- TaNbAs2O10 (space group Amm2): N12 (remark: doubtful: it includes the strain energy of another functional's geometry) formation energy from the elements -1.89 eV/atom
- calcium magnesium antimonide CaMg2Sb2 (space group P-3m1): HSE06@PBE calculated minimum vertical band gap 1.991 eV
- AgAl5 (space group P1), on the lattice of MgAl5: DFT (PBEsol) ħω_p (directional average) 9.578 eV, orientation-averaged ρλ product 6.804 10⁻¹⁶ Ω m²
- intermetallic SrNiCuGa (space group R3m): PET-OMat-S (machine-learned potential) (remark: without LO-TO splitting) highest optical phonon frequency at Γ 235 cm⁻¹
- CaCdAsH (space group P6_3mc), uniaxially strained by +1.5% along [11-20], zero transverse strain: DFT (PBEsol) strain energy Es 1.367 meV atom⁻¹, stress along the uniaxial loading direction (positive for tension) 1.477 GPa
- intermetallic Hf6Mo3Tl2In (space group Cmmm): DFT (PBEsol) formation energy from the elements -0.16 eV/atom
- scandium indium aluminum nitride ScIn2AlN4 (space group Cmmm): PET-MAD-S 1.6 (machine-learned potential) formation energy from the elements -0.76 eV/atom
- SO2 (space group P2_1), P = 6 GPa: r²SCAN+D3(BJ) (remark: without LO-TO splitting) highest optical phonon frequency at Γ 1298 cm⁻¹; vs experimental value: SO2 (Aea2) at ambient pressure: highest zone-centre phonon = 1322 cm⁻¹ (infrared absorption)